| formula | space group | case | measured | functional | remark | result |
|---|---|---|---|---|---|---|
| Sn₄GeS₅Se₅ | P3m1 | - | - | PET-OMat-S+D3(BJ) (machine-learned potential) | - | G_VRH 17.58 GPa; Hill-averaged Young's modulus 45.22 GPa; second-order elastic constant C11 112.5 GPa; second-order elastic constant C12 39.31 GPa; second-order elastic constant C13 14.72 GPa; second-order elastic constant C33 29.96 GPa |
| zinc-blende silver monoiodide | - | started as I-4m2 | band gap = 2.8 eV (zincblende) | HSE06@PBE | - | calculated minimum direct band gap 2.406 eV |
| ScSbSe₂Te | - | nanosheet | - | HSE06 | doubtful | E_vac − E_CBM 3.8 eV |
| zinc-blende SiGe | - | - | - | PBE0@PBE | - | calculated minimum direct band gap 3.148 eV |
| 19H-carborundum | - | +1% biaxial strain in the (10-10) plane | unstrained SiC (4H, P63mc): band gap = 3.3 eV (approximate) | GFN1-xTB (tight binding) | - | calculated electronic band gap 2.2 eV |
| Al₃GaP₂Sb₂ | P4̄m2 | - | - | PBE | - | K0 63 GPa |
| Sc₄InN₅ (scandium indium nitride) | R3̄m | - | - | PBE | - | electron band mass 0.37 m₀ |
| HfNi2Si2 | I4/mmm | - | - | MS2 | - | calculated electronic band gap 0.0 eV |
| W2Se3Te | - | sheet, +2.25% uniaxial strain in its plane, at right angles to a shortest lattice vector, other dimensions held | - | PBE | - | mean NN distance 2.587 Å; distance between the outermost atomic planes 3.542 Å; d_min(W–first shell) 2.554 Å; largest W–ligand distance in the first coordination shell 2.748 Å |
| Tl-Ga-Bi compound TlGaBi₂ | P4/mmm | +1.6% uniaxial strain along [100] | - | PBE | - | mean atomic volume 30 A^3/atom |
| HfGeTe₄ | Cmc2₁ | - | volume = 29.03 Å³/atom (290 K, diffraction) | SevenNet-l3i5 (machine-learned potential) | - | mean atomic volume 32 A^3/atom |
| GeSi5 | I-4m2 | -0.5% biaxial strain in the (110) plane | - | GFN1-xTB (tight binding) | without LO-TO splitting | highest Γ-point phonon frequency 445 cm⁻¹ |
| CuPt-ordered Ga₂PAs | - | - | - | PBEsol | - | second-order elastic constant C13 36.06 GPa; second-order elastic constant C33 159.3 GPa; second-order elastic constant C44 42.53 GPa; VRH Poisson's ratio 0.241; empirical-model Hv 7.254 GPa; longitudinal sound velocity vl (polycrystalline) 5.434 km/s |
| Pb₂HfTiO₆ (lead hafnium titanium oxide) | Fm3̄m | - | - | PBEsol | - | heat of formation -2.5 eV/atom |
| lanthanum yttriate | P3m1 | - | - | MACE-MPA-0 (machine-learned potential) | - | mean atomic volume 15 A^3/atom |
| HgCdSSe | P3m1 | -3% biaxial strain in the (0001) plane, other dimensions held | - | Stillinger-Weber (force field) | - | elastic strain energy 22.09 meV/atom; average in-plane stress (tensile positive) -4.710 GPa |
| Mn-Fe compound MnFe₃ | R3̄m | - | - | PBEsol | - | magnetic moment 1.8 μB per atom |
| Co-Rh-Al compound CoRh₄Al₅ | P4/m | at 10 GPa | - | PBEsol | - | lattice constant a 6.484 Å; unit-cell edge length c 2.910 Å; ρ 8.219 g/cm3; mean NN distance 2.485 Å; d_min(Co–first shell) 2.454 Å; largest Co–ligand distance in the first coordination shell 2.454 Å |
| CoAu2Ag | Pmm2 | +0.5% biaxial strain in the (001) plane | - | EAM (force field) | - | elastic strain energy 0.437 meV/atom; average in-plane stress (tensile positive) 0.901 GPa |
| Ir-Co compound IrCo₂ | P3̄m1 | -2.4% uniaxial strain along [0001] | - | MACE-MPA-0 (machine-learned potential) | not the ground state | elastic strain energy 9.093 meV/atom; uniaxial stress σ (positive in tension) -9.820 GPa |
| scandium orthoniobate | P4̄m2 | on the lattice of YNbO4 | - | rSCAN | doubtful | electron band mass 0.68 m₀ |
| Ca₃Hf₃Cd₂C₂ (calcium hafnium cadmium carbide) | P4̄m2 | +1.5% biaxial strain in the (001) plane | - | PBEsol | doubtful: the average over energy may be far from the value at the Fermi level itself, and can even change the other way | D(E) averaged from about 0.2 eV below to about 0.2 eV above EF 0.866 states/eV per atom |
| GeSc₂Te₄ | - | nanosheet | - | PBE | - | E_vac − E_CBM 4.5 eV |
| Ge3Si7 | Imm2 | +0.8% biaxial strain in the (001) plane | - | GFN1-xTB (tight binding) | doubtful: the gap is so narrow that the bands may be inverted | orientationally averaged effective hole mass (harmonic average) 0.222 m₀ |